K6Na3AlSb4 (P63/mmc): calculated and measured properties

Volume
- calculated, r²SCAN+rVV10: 33.07 Å³/atom
- expt.: 33.66 Å³/atom (diffraction)